Calculated properties

[hybrid DFT (HSE06)] CdPbSnS3 (cadmium lead tin sulfide) [Pmn21, orthorhombic]: harmonic mean of the directional hole effective masses = 0.444 m_e, mixing energy relative to Pb2SnS3 and Cd2SnS3 in the Pmmn structure = -8.640 meV/atom
[DFT (PBEsol)] MnFe2In intermetallic [Fm-3m, cubic]: mean density of states in a window of roughly ±0.2 eV centred on E_F = 0.752 states/eV per atom, mean magnitude of the group velocity on the Fermi surface = 1.585 10⁵ m/s, spin polarization around the Fermi energy = 82.24 %, maximum spin magnetic moment on a single atom = 2.772 μ_B
[PBEsol+D3] Cd2HgS2Te [P3m1]: enthalpy of formation = -0.39 eV per atom
[hybrid DFT (HSE06)] ordered SrSe0.25Te0.75 [Cmmm, orthorhombic]: enthalpy of formation = -2.02 eV per atom
[PET-OMat-S (machine-learned potential)] RuNi2Cu intermetallic [P-6m2, hexagonal]: enthalpy of formation = 0.11 eV per atom
[DFT (r2SCAN)] PdPtSi2 (palladium platinum silicide) [Pmn21, orthorhombic]: enthalpy of formation = -0.61 eV per atom
[DFT (LDA)] BiYO3 [R-3]: frequency of the lowest Γ-point optical mode (negative values denote imaginary frequencies) = 108.4 cm⁻¹
[LAK] WN [Pm-3m], -2% biaxial strain in the (001) plane: volume = 11.4 A^3/atom [expt.: unstrained WN (P-6m2): volume = 10.23 Å³/atom (diffraction)]
[hybrid DFT (HSE06)] BaCuSn3 [I4mm], -0.5% biaxial strain in the (100) plane: calculated bandgap energy = 0.00 eV
[DFT (PBEsol)] NbRu2 intermetallic [I4/mmm, tetragonal]: C13 = 188.3 GPa, C33 = 402.9 GPa, C44 = 48.65 GPa, direction-averaged Drude plasma frequency = 5.916 eV, ab-plane unscreened plasma frequency = 6.695 eV, c-axis unscreened plasma energy = 3.918 eV
[r2SCAN+D3(BJ)-ATM] Cd5HgTe6 (cadmium mercury telluride) [P31m, trigonal]: volume = 34.8 A^3/atom
[DFT (PBEsol)] Si2Ge3C [Imm2, orthorhombic]: volume = 17.8 A^3/atom